DFT results

Crystal  Space group  Case  lab value  Functional  Remark  Result
TaNb₃Co₂Ni₂  Cm, no. 8  superlattice period 2 + 2  -  r²SCAN+rVV10  -  density of states within about 0.4 eV of the Fermi level 0.827 states/eV per atom
MnRhCoGa  F4̄3m, no. 216  -  -  r2SCAN  -  volume 12.8 Å³/atom
Pt₂B  Pnnm, no. 58  -  -  r2SCAN  -  density 16.95 g/cm³; mean distance to the nearest neighbour 2.156 Å; lattice constant a 4.248 Å; lattice constant b 5.634 Å; lattice constant c 3.281 Å; mean distance from Pt to its 3 nearest neighbours 2.162 Å
In2Se2TeS  C2/m  2 + 2 superlattice  -  PET-MAD-S 1.6 (machine-learned potential)  -  energy of formation -0.47 eV/atom
AuO  C2/m, no. 12  -  -  rev-vdW-DF2  -  onset of strong absorption (10 per μm) 0.566 eV; reflectance at 589 nm 36.88 %; refractive index at 589 nm 2.552; extinction coefficient at 589 nm 1.886; refractive index at 193 nm 1.813; extinction coefficient at 193 nm 1.400
Y2BiO2  I4/mmm  -  -  r2SCAN  -  density of states within about 0.4 eV of the Fermi level 0.119 states/eV per atom
Sc₂SbS  R3̄m, no. 166  -  -  HSE06  -  energy of formation -1.53 eV/atom
HfSnPb  C2/m, no. 12  superlattice period 2 + 2  -  r2SCAN  -  density of states within about 0.4 eV of the Fermi level 0.389 states/eV per atom
Mg2CrMoN4  P-6m2  1 + 1 superlattice  -  r²SCAN-L  -  volume 9.2 Å³/atom
Sn  P6/mmm, no. 191  -  -  r²SCAN-L  -  density of states within about 0.4 eV of the Fermi level 0.492 states/eV per atom
Pb₂CdHgS₃Se  R3m, no. 160  superlattice period 1 + 1  -  MACE-MPA-0 (machine-learned potential)  -  volume 24.6 Å³/atom
In₂SeS  -  freestanding sheet, bilayer, 0° twist, S at the hollow site  -  rev-vdW-DF2  -  calculated smallest direct gap 1.091 eV
LuNi₂Sb  P6₃/mmc, no. 194  -  -  PET-OMat-S (machine-learned potential)  -  shear modulus (Hill average) 50.92 GPa; Young's modulus (Hill average) 133.3 GPa; elastic constant C11 204.2 GPa; elastic constant C12 107.8 GPa; elastic constant C13 79.87 GPa; elastic constant C33 137.3 GPa
AgAuAl₂  Pm, no. 6  superlattice period 1 + 1  -  r2SCAN  -  mean distance from Au to its 6 nearest neighbours 2.655 Å; mean distance from Ag to its 6 nearest neighbours 2.717 Å
Pb₂CdSnSe₂S₂  P2/m, no. 10  superlattice period 2 + 2  -  SOGGA  -  volume 24.5 Å³/atom
CoNiInSb  Pmn2₁, no. 31  -  -  PBEsol+DMFT  -  largest lasting moment of a d shell in the paramagnet 0.201 μB; largest instantaneous moment of a d shell 1.398 μB; mass enhancement of the quasiparticles 1.372
La₂CuAuIn₂Ga₄  Pmm2, no. 25  superlattice period 2 + 2  -  PBEsol  -  energy of formation -0.57 eV/atom
Sn2Sb2O4ICl  Amm2  -  -  r2SCAN  -  hole mass (harmonic mean over directions) 2.906 m_e
alpha-cristobalite GeO₂  P4₁2₁2, no. 92  -  a = 4.99, c = 7.06 Å (α-cristobalite type); GeO2 (amorphous): density 3600 kg/m³  r2SCAN  -  lattice constant a 4.980 Å; lattice constant c 7.099 Å; density 3.947 g/cm³; mean distance to the nearest neighbour 1.749 Å; mean distance from Ge to its 4 nearest neighbours 1.749 Å
PbSnTeSe  Cm, no. 8  -  -  optB88-vdW  doubtful: it includes the strain energy of another functional's geometry  energy of formation -0.42 eV/atom
Hf₂AuAl  I4/mmm, no. 139  -  -  PET-OMat-S (machine-learned potential)  -  energy of formation -0.39 eV/atom
Hf₂Zr₂C  P4mm, no. 99  superlattice period 2 + 2  -  r2SCAN  -  density 9.479 g/cm³; mean distance to the nearest neighbour 2.473 Å; lattice constant a 4.586 Å; lattice constant c 9.186 Å; mean distance from Zr to its 2 nearest neighbours 2.538 Å; mean distance from Hf to its 2 nearest neighbours 2.515 Å
Nb6AlSb  F4132  2 + 2 superlattice  -  OFR2  -  volume 17.6 Å³/atom
rutile-type CaBr₂  -  -  CaBr2 (Pnnm): volume 32.74 Å³/atom (diffraction)  LDA  -  volume 31.0 Å³/atom
WSTe  -  sheet, two layers, turned 180°, S over Te  -  r²SCAN+D3(BJ)  -  lattice constant a 3.346 Å; mean distance to the nearest neighbour 2.522 Å; height between the outermost atoms 10.59 Å; spacing of the two layers' centres 7.219 Å
MgCdC3  P2/m  1 + 1 superlattice  -  WC  -  density of states within about 0.4 eV of the Fermi level 0.064 states/eV per atom
YGe2  C2/m  -  -  PET-OMAD-S (machine-learned potential)  -  volume 21.2 Å³/atom
HfZrSiGeSe₈  I4̄, no. 82  superlattice period 1 + 1  -  r2SCAN  -  density 6.154 g/cm³; mean distance to the nearest neighbour 2.431 Å; lattice constant a 6.220 Å; lattice constant c 13.98 Å; mean distance from Si to its 4 nearest neighbours 2.327 Å; mean distance from Ge to its 4 nearest neighbours 2.421 Å
BaCuAs  P6₃/mmc, no. 194  -  -  HSE06  doubtful  calculated band gap 0.25 eV
Sr₄CdInSi₂  Pmm2, no. 25  superlattice period 1 + 1  -  revTPSS  -  energy of formation -0.39 eV/atom
Nb₂SeS  Pmm2, no. 25  superlattice period 1 + 1  -  LDA  -  density of states within about 0.4 eV of the Fermi level 0.575 states/eV per atom
NbSeTe  -  freestanding sheet, bilayer, 0° twist, Se atop Nb  -  r²SCAN+rVV10  doubtful  work function 5.23 eV